Simulation summary

NiMoSi [F-43m]
functional: PBEsol
density: 7.136 g/cm³
mean distance to the nearest neighbour: 2.399 Å
lattice constant a: 5.541 Å
mean distance from the Mo site to its 4 nearest neighbours: 2.399 Å

SiC4 [R3m], -1% biaxial strain in the (0001) plane
functional: GFN1-xTB (tight binding)
energy relative to the unstrained cell: 3.598 meV/atom
mean in-plane stress, positive in tension: -7.677 GPa

RuRhCo8 [P3m1], +2% uniaxial strain along [11-20], other dimensions held
functional: PBE
mean distance to the nearest neighbour: 2.498 Å
shortest distance from Rh to its first shell of neighbours: 2.584 Å
longest distance from Rh to its first shell of neighbours: 2.622 Å

WCaBa2S6 [I4/m]
functional: PBEsol
remark: doubtful: the gap is so narrow that the bands may be inverted
hole mass (harmonic mean over directions): 0.373 m_e

Ti3Zr2Ba2O12 [R-3], +1.5% uniaxial strain along [11-20]
functional: SevenNet-l3i5+D3(BJ) (machine-learned potential)
energy relative to the unstrained cell: 1.598 meV/atom
uniaxial stress, positive in tension: 2.664 GPa

rhombohedral Cr2Se3, +1.2% biaxial strain in the (0001) plane
functional: WC
remark: doubtful
density of states within about 0.2 eV of the Fermi level: 0.182 states/eV per atom
spin polarisation near the Fermi level: 96.58 %

TaScO4 [Cmc2_1], -0.8% biaxial strain in the (100) plane
functional: SevenNet-l3i5 (machine-learned potential)
volume: 13 Å³ per atom

SiGe [R-3m], +1% uniaxial strain along [11-20]
functional: PET-OMat-S (machine-learned potential)
volume: 22 Å³ per atom

GaAl7As4Sb4 [Cm]
functional: MS2
calculated smallest direct gap: 0.806 eV

AlScCu2O4 [P-3m1], on the lattice of Cu2GaAlO4
functional: PBEsol
static dielectric constant: 11

SnCuPd2 [P-6m2]
functional: PBE
volume: 19 Å³ per atom

CrHf5N6 [P4/mmm]
functional: SCAN
density of states within about 0.4 eV of the Fermi level: 0.307 states/eV per atom
spin polarisation near the Fermi level: 7.78 %
largest spin moment on one atom: 2.895 μB

TaSe2 [C2/m]
functional: PBE+D3(BJ)
density of states within about 0.4 eV of the Fermi level: 0.396 states/eV per atom

B2 NiSi [Pm-3m]
functional: PBE
volume: 11 Å³ per atom
measured: NiSi (Pnma): volume 12.10 Å³/atom (diffraction)

NbZrBaKO6 [F-43m]
functional: PBEsol
lattice constant a: 8.182 Å
density: 5.537 g/cm³
mean distance to the nearest neighbour: 2.184 Å
shortest distance from Ba to its first shell of neighbours: 2.893 Å
longest distance from Ba to its first shell of neighbours: 2.893 Å

TaBiBa2O6 [R-3], -0.8% biaxial strain in the (0001) plane
functional: PBEsol
strain normal to the (0001) plane: 0.873 %

MnS2 [Pnnm]
functional: PBEsol
remark: not the ground state
magnetic moment: 0.3 μB per atom

NaAu3S2 [C2/m]
functional: PBE
formation energy: -0.3 eV per atom

MoWAl2 [C2/m], +2% biaxial strain in the (001) plane
functional: r²SCAN
volume: 16 Å³ per atom

NiPdPtFe [Pmmm], -1.2% biaxial strain in the (010) plane
functional: PBE
longest distance from Pt to its first shell of neighbours: 2.730 Å
strain normal to the (010) plane: 1.360 %

InCu2Ag [F-43m]
functional: PET-OMat-S (machine-learned potential)
lowest optical phonon at the zone centre (negative if imaginary): 104.1 cm⁻¹

NbKO3 [C2/m]
functional: PBEsol
density: 3.826 g/cm³
mean distance to the nearest neighbour: 2.084 Å
lattice constant a: 5.243 Å
lattice constant b: 9.695 Å
lattice constant c: 6.242 Å
β of the conventional cell: 99.98 °
measured: NbKO3 (distorted perovskite, Amm2): density 4.62 g/cm³

In2GaBAs4 [Pm]
functional: PBEsol
density: 5.603 g/cm³
mean distance to the nearest neighbour: 2.315 Å
lattice constant a: 6.517 Å
lattice constant b: 3.939 Å
lattice constant c: 7.041 Å
β of the conventional cell: 90.03 °

MnFe3B4 [Pm]
functional: PBEsol
lattice constant a: 4.004 Å
lattice constant b: 2.952 Å
lattice constant c: 5.348 Å
density: 6.980 g/cm³
mean distance to the nearest neighbour: 1.961 Å
β of the conventional cell: 90.05 °

Al5Ga3N8 [Cm]
functional: PBE
electron effective mass: 0.27 electron masses

Nb2SiS [Imm2], on the lattice of Nb2GeS
functional: PW91
remark: doubtful
density of states within about 0.2 eV of the Fermi level: 0.193 states/eV per atom

AlMnLa2O6 [P4/mmm], at 2.5 GPa
functional: PET-OMat-S (machine-learned potential)
volume: 11 Å³ per atom

Sn3Cu7Ni3 [P6_3]
functional: PBE
volume: 14 Å³ per atom

monoclinic MnLi2O3, -0.8% uniaxial strain along [010]
functional: CHGNet 0.3.0 (machine-learned potential)
energy relative to the unstrained cell: 0.233 meV/atom
uniaxial stress, positive in tension: -1.184 GPa

4H-SiC [P6_3mc]
functional: GW (G₀W₀@PBEsol)
calculated band gap: 3.1 eV
measured: band gap 3.26 eV (4H, below 5 K)

MoRuCN [P-6m2], at 4 GPa
functional: PBEsol
change in volume: -1.122 %

NbTaO5 [Pmm2], +1.12% shear strain between [100] and [001]
functional: r²SCAN
energy relative to the unstrained cell: 0.327 meV/atom
shear stress: 0.670 GPa